DFT results

| compound | space group | system | theory | remark | result | measured |
|---|---|---|---|---|---|---|
| Hf₂SnS₂Se₄ | P3m1 | - | optB88-vdW | - | CBM effective mass 0.49 mₑ | - |
| HfTa₂VC₃ | R3m | - | HSE06 hybrid DFT | - | calculated band gap 0.00 eV | - |
| Ca₄Zr₃O₁₀ | I4/mmm | - | DFT (PBEsol) | - | formation energy per atom -3.17 eV atom⁻¹ | - |
| MgCd₂STe₂ | C2 | - | DFT (PBEsol) | without LO-TO splitting | highest-frequency Γ mode without LO–TO splitting 292 cm^-1 | - |
| ordered LiMg₀.₅Zn₀.₅N | R3m | [112̄0]–[11̄00] shear strain: +1.5% | r²SCAN+D4 | without LO-TO splitting | highest-frequency Γ mode without LO–TO splitting 573 cm^-1 | - |
| Al₃PAs₂ | Imm2 | (001)-plane biaxial strain: -1.5% | GFN1-xTB (tight binding) | - | E_strained − E_unstrained 2.784 meV/atom; mean in-plane stress σ∥ (positive = tensile) -1.413 GPa | - |
| CsCd₄P₂As | P4/mmm | - | HSE06 hybrid DFT | - | calculated band gap 1.11 eV | - |
| ordered Ba₂ZnSb₁.₅P₀.₅ | Cm | in the unit cell of Ba₄Zn₂As₃P | HSE06 hybrid DFT | - | calculated band gap 0.73 eV | - |
| Hf₃RuGa₂ | P4/mmm | - | DFT (PBEsol) | doubtful: the cell is unstable against strain in DFT | elastic modulus C11 121.5 GPa; elastic modulus C12 206.6 GPa; elastic modulus C13 115.9 GPa; elastic modulus C33 198.7 GPa; elastic modulus C44 56.00 GPa | - |
| Ti3Ag2Ga | P4/mmm | - | PET-OMAD-S (machine-learned potential) | without LO-TO splitting | highest-frequency Γ mode without LO–TO splitting 261 cm^-1 | - |
| SnSi₂ | P3m1 | biaxially strained by +3.6% in the (0001) plane, cell otherwise fixed | r²SCAN0 | - | calculated lowest direct bandgap 1.123 eV | - |
| ScZn₂GaAl | Imm2 | - | DFT (PBEsol) | - | electronic DOS in a window of about ±0.2 eV centered on the Fermi energy 0.245 states/eV per atom | - |
| HfIr₂Pt | Cmmm | - | DFT (PBEsol) | - | average volume per atom 15.3 Å^3/atom | - |
| half-Heusler TiPtGe | - | uniaxial strain ε = +1% along [001] | DFT (PBEsol) | - | E_strained − E_unstrained 0.560 meV/atom; axial stress under uniaxial loading (tensile positive) 1.148 GPa | - |
| Ta2VPt | P4/mmm | - | r2SCAN meta-GGA | - | formation energy per atom -0.35 eV atom⁻¹ | - |
| ordered PbSbO₂Br₀.₅Cl₀.₅ | Amm2 | - | DFT-LDA | - | incompressibility 63 GPa | - |
| ordered BaZr₀.₅Ti₀.₅N₂ | I4̄ | in the unit cell of Ba₂HfZrN₄ | DFT (PBEsol) | - | calculated lowest direct bandgap 2.106 eV | - |
| Mn2AgAl3 | P4/mmm | - | DFT-LDA | - | net magnetic moment μ 0.64 μ_B/atom | - |
| CsKSe | F-43m | on the lattice of CsKS | PBEsol+D3 | - | calculated lowest direct bandgap 2.580 eV | - |
| HfSiC₂ | P6₃mc | - | DFT-LDA | - | calculated band gap 0.97 eV | - |
| SnCoGe | F4̄3m | - | PET-OMat-S (machine-learned potential) | - | polycrystalline P-wave velocity 4.295 km/s; polycrystalline transverse sound velocity 2.004 km/s; Debye characteristic temperature from elastic data 259.0 K | - |
| Mo₃Ir | Pm3̄n | - | HSE12 | without LO-TO splitting | highest-frequency Γ mode without LO–TO splitting 225 cm^-1 | - |
| B1 ScS | - | - | rev-vdW-DF2 | - | calculated band gap 0.00 eV | band gap = 0 eV (a metal, no gap) |
| Rb2GaAlO4 | I-4 | - | DFT (PBEsol) | - | εs 9.3 | - |